First-principles data

- Ni8Zn in I4/mmm: DFT (r2SCAN) volume 10.7 Å³ per atom
- K₃Ag₃As₂ in R3̄m: r2SCAN+rVV10 volume 26.8 Å³ per atom; vs expt.: volume = 27.64 Å³/atom (diffraction)